DFT results

At the HSEsol level, orthorhombic NiGe (Pnma) (-2% uniaxial strain along [001]) shows a volume of 13 Å³/atom. In the lab, unstrained NiGe (Pnma) shows a volume of 13.40 Å³/atom (diffraction).

According to HSE06 hybrid DFT, cubic Lu2Pb2O7 (Fd-3m) has a calculated band gap of 2.2 eV.

According to LAK, tetragonal ScTiCuGa (P4mm) has a density of states within about 0.2 eV of the Fermi level of 0.856 states/eV per atom and a mean Fermi velocity of 1.909 10⁵ m/s.

At the SCAN level, cubic PtAg3 (Pm-3m) shows a mean Fermi velocity of 9.202 10⁵ m/s.

According to r2SCAN-L, cubic Ag2Al (Fm-3m) has a calculated band gap of 0.0 eV.

At the MACE-MPA-0 (machine-learned potential) level, cubic Sn6SiO8 (F-43m) shows a volume of 19 Å³/atom. When Sn6SiO8 (P63mc) is measured, the volume is 18.77 Å³/atom (diffraction).

According to HSEsol, orthorhombic InGa3N4 (Pmm2) (under 16 GPa pressure) has a calculated smallest direct gap of 2.416 eV. In the lab, In0.25Ga0.75N (alloy, wurtzite, P63mc) shows a band gap of 2.71 eV (film, spectroscopic ellipsometry).

At the r2SCAN meta-GGA level, tetragonal InGaS2 (I4/mcm) shows a volume of 23 Å³/atom.

At the DFT (PBEsol) level, InSnF5 (Immm) (-1.5% biaxial strain in the (001) plane) shows an energy relative to the unstrained cell of 3.048 meV/atom and a mean in-plane stress, positive in tension of -1.679 GPa.

At the DFT-LDA level, FeIrSi8 (Cmmm) shows a density of states within about 0.2 eV of the Fermi level of 0.301 states/eV per atom.

According to r2SCAN meta-GGA, BaTa2O6 (P-31m) (+3% biaxial strain in the (11-20) plane) has a static dielectric constant of 17. In experiments on BaTa2O6 (phase not stated), the static permittivity is 22 (film).

At the HSE06 hybrid DFT level, Ca4Ru (Pm-3m) shows a bulk modulus of 29 GPa.

At the DFT (PBEsol) level, hexagonal SiSn (P-6m2) ((0001)-plane biaxial strain: +2%) shows a lowest optical phonon at the zone centre (negative if imaginary) of 44.61 cm⁻¹, a mean lattice thermal conductivity at 300 K of 44.24 W/(m K), a lattice thermal conductivity across the c axis at 300 K of 48.48 W/(m K), a lattice thermal conductivity along the c axis at 300 K of 35.78 W/(m K) and a mean lattice thermal conductivity at 300 K with a single isotope of each element of 51.87 W/(m K).

At the r2SCAN meta-GGA level, orthorhombic Mg4YSc3Ir2 (Amm2) ((010)-plane biaxial strain: -1.5%) shows a lattice constant a of 4.428 Å, a lattice constant b of 4.579 Å, a density of 5.500 g/cm³, a mean distance to the nearest neighbour of 2.897 Å, a shortest distance from Sc to its first shell of neighbours of 2.708 Å and a longest distance from Sc to its first shell of neighbours of 2.834 Å.

According to DD-r2SCANH, Mg3ZnO4 (Cmmm) (at 6 GPa) has a calculated band gap of 7.1 eV.

According to DFT (PBEsol), rhombohedral Ba2AuP (R3m) (remark: doubtful) has a mean electronic relative permittivity of 11.31 and a long-wavelength refractive index (mean over directions) of 3.363.

At the HSE06 hybrid DFT level, Sc3Zr (Pm-3m) (remark: without LO-TO splitting) shows a highest zone-center phonon frequency of 215 cm-1.

At the r2SCAN meta-GGA level, Al5N2P3 (R3m) shows a hole mass (harmonic mean over directions) of 0.438 m_e.

At the PET-MAD-S 1.6 (machine-learned potential) level, chalcopyrite AgGaSe2 (I-42d) shows a volume of 25 Å³/atom. In experiments on it, the volume is 24.26 Å³/atom (diffraction).

According to DFT (PBEsol), orthorhombic B3AlP3As (Pmm2) has a calculated band gap of 0.0 eV.

At the HSE06 hybrid DFT level, La3FeRu2Co6 (C2/m) shows a volume of 20 Å³/atom.

At the PET-MAD-S 1.6 (machine-learned potential) level, chalcopyrite copper indium sulfide shows a volume of 21 Å³/atom. Experimentally, it has a volume of 21.04 Å³/atom (diffraction).

At the PBEsol+D3(BJ) level, tetragonal BeHg3Te4 (P-4m2) shows a formation energy of -0.1 eV/atom.

According to rev-vdW-DF2, rhombohedral InGeTe2 (R-3m) ((0001)-plane biaxial strain: +1.5%) (remark: without LO-TO splitting) has a highest zone-center phonon frequency of 138 cm-1.

At the rVV10 level, rhombohedral TaV2S6 (R-3) shows a formation energy of -1.0 eV/atom.

At the HSE06 hybrid DFT level, hexagonal Rh2B3 (P6_3/mmc) shows a calculated band gap of 0.0 eV.

According to r2SCAN meta-GGA, Fr2KYI6 (Fm-3m) has a calculated smallest direct gap of 3.735 eV.

At the rVV10 level, trigonal Mo3S4Se2 (P3m1) shows a formation energy of -0.6 eV/atom.

According to rVV10, In2SnCl2Br2 (C2/m) has a formation energy of -1.0 eV/atom.

According to PBEsol+SOC, tetragonal Mn2Ni3Cu (P4/mmm) has a net magnetic moment of 0.0 μB/atom.

According to DFT (PBEsol), rhombohedral rubidium oxide (Rb2O) (R-3m) has a formation energy of -1.0 eV/atom. In experiments on Rb2O (Fm-3m), the formation enthalpy is -339 kJ/mol (298 K, Kubaschewski thermochemical tables).

According to PET-OMAD-S (machine-learned potential), hexagonal Sc3AuIn2Al3 (P-62m) has an elastic constant C44 of 63.66 GPa, a Poisson's ratio (Hill average) of 0.268, a longitudinal speed of sound in a polycrystal of 4.935 km/s, a transverse speed of sound in a polycrystal of 2.778 km/s and an elastic Debye temperature of 342.1 K.